Simulation summary

[vdW-DF-cx] monoclinic Sb4AsTe4Br (space group Cm, #8), 2D slab, 2-layer (remark: doubtful): electron affinity = 4.82 eV
[DFT (LDA)] trigonal ordered In0.125Ga0.875Se (space group P3m1, #156), neutral antisite indium on the gallium sublattice (site 7 of 7), 48-atom supercell: theoretical widest gap near the Fermi level = 0.407 eV, theoretical gap between filled and empty levels = 0.407 eV
[PET-OMat-S+D3(BJ) (machine-learned potential)] 1T-HfSe2, zirconium at the hafnium position, on 1 of 9 sublattice sites: substitution energy = -0.01 eV
[DFT-PBE] rhombohedral Ta4WC5 (space group R-3m, #166), boron at the carbon position (site 2 of 3), on 1 of 20 sublattice sites: density of states within about 0.4 eV of the Fermi level = 0.345 states/eV per atom
[DFT-PBE] GeSe, Te substituting for Se in a sheet, 1 in 18: lattice constant a = 3.986 Å, lattice constant b = 4.275 Å, height between the outermost atoms = 2.970 Å, mean distance from the doped site to its 3 nearest neighbours = 2.817 Å, change in area per atom = 0.637 %
[DFT-PBEsol] Sn2Pb6Se5Te2S (space group Pm): mean distance from Te to its 6 nearest neighbours = 3.161 Å, mean distance from S to its 6 nearest neighbours = 3.017 Å
[SevenNet-l3i5+D3(BJ) (machine-learned potential)] trigonal InGaAlN3 (space group P3m1, #156), neutral vacant nitrogen site (next to 3 Al and 1 Ga), pure-element reservoirs, 36-atom supercell: formation energy = 5.21 eV
[DFT-PBEsol] LiNbO3-type LiTaO3 (11-20), t_film = 5.1 Å: electron affinity = 2.48 eV
[SevenNet-l3i5 (machine-learned potential)] CaF2 (space group Fm-3m), (111) surface, 9.4 Å film: surface energy = 0.39 J/m2 [lab value: surface energy = 0.45 J/m² (fluorite, single crystal, (111) face, cleavage)]
[DFT-r2SCAN] ZrTi2N2O (space group I4mm), (110) surface, 8.7 Å film: work function = 2.20 eV
[AM05] 2H-Ag (0001), t_film = 9.6 Å: work function = 4.49 eV [lab value: Ag (phase not stated): work function = 4.1 eV (adjusted value, contact potential)]
[B3LYP] tetragonal ZnSn3O4 (space group I4mm, #107), 2D slab, 3-layer: theoretical smallest direct gap = 2.940 eV
[DFT-PBEsol] rhombohedral PbSnSe2 (space group R-3m, #166): volume = 27.2 Å³/atom
[DFT-HSE06] diamond cubic Si (space group Fd-3m), (001) surface, 10.9 Å film, hydrogen-capped: theoretical smallest direct gap = 1.852 eV [lab value: bulk Si (Fd-3m): smallest direct gap = 3.38 eV (298 K, approximate, transition at zone centre, electromodulation reflectance)]
[HSE06@PBE] trigonal ordered In0.5Al0.5Sb (space group P3m1, #156): theoretical smallest direct gap = 0.989 eV
[DFT-PBE] MgZnSe2 (space group P63mc), Na substituting for Mg, under +1.2% of biaxial strain in the (0001) plane (on the ordered crystal's own axes), 1 in 8: lattice constant a = 4.197 Å, lattice constant c = 13.60 Å, mean distance from the doped site to its 4 nearest neighbours = 2.761 Å, change in volume per atom = 1.152 %
[DFT-PBE] tetragonal ordered ZrSn0.5Si0.5O4 (space group I-4m2, #119): formation energy = -2.70 eV/atom
[DFT-PBE] Ta10Ge3Si3 (space group Fmm2), neutral Ge vacancy (next to 1 Si and 8 Ta), 32-atom cell, from the pure elements: formation energy = 1.86 eV
[MACE-MPA-0 (machine-learned potential)] orthorhombic CuAlSe2 (space group Amm2, #38), silicon at the aluminum position, on 1 of 9 sublattice sites (remark: doubtful: it includes the strain energy of another functional's geometry): substitution energy = 1.31 eV
[LAK] SnSi3Ge4 (space group P3m1), neutral Si vacancy (next to 4 Si), 32-atom cell, from the pure elements (remark: doubtful: it includes the strain energy of another functional's geometry): formation energy = 2.90 eV
[MACE-MPA-0 (machine-learned potential)] rhombohedral ordered AlP0.6As0.4 (space group R3m, #160), neutral vacant aluminum site (site 3 of 5), pure-element reservoirs, 30-atom supercell: formation energy = 3.61 eV
[DFT (LDA)] trigonal HfSn3S8 (space group P-3m1, #164), 2D slab, 3-layer: theoretical smallest direct gap = 0.857 eV
[HSE06@PBE] GaAlSb2 (space group Pmc21): theoretical band gap = 0.95 eV
[MACE-MPA-0 (machine-learned potential)] rhombohedral ordered In0.4Ga0.2Al0.4As (space group R3m, #160): lowest optical phonon at the zone centre (negative if imaginary) = 33.66 cm⁻¹
[MACE-MPA-0 (machine-learned potential)] cubic ZnS2 (001) (space group Pa-3, #205), t_film = 9.0 Å: surface energy = 0.21 J/m2
[r2SCAN0] triclinic ordered Sc0.125Ga0.125Al0.75N (space group P1, #1): theoretical band gap = 6.12 eV
[HSE06@PBE] gamma-InSe, 2D slab, number of layers: 1: electron affinity = 4.11 eV [lab value: InSe (layered, R3m): electron affinity = 4.45 eV (few layers)]
[DFT-HSE06] zinc-blende AlP (110), t_film = 9.7 Å: ionization potential = 6.22 eV
[MACE-MPA-0 (machine-learned potential)] cubic Ni2AuSn (space group Fm-3m, #225), neutral antisite nickel on the tin sublattice, pure-element reservoirs, 32-atom supercell: formation energy = 1.39 eV
[r2SCAN+rVV10] m-ZrO2: theoretical widest gap near the Fermi level = 4.115 eV, theoretical gap between filled and empty levels = 4.115 eV [lab value: band gap = 5.3 eV]
[DFT-r2SCAN] gamma-TiCu (100), t_film = 6.2 Å: theoretical band gap = 0.00 eV
[revPBE] CoNiGeSi (space group P21), (100) surface, 13.5 Å film: work function = 4.32 eV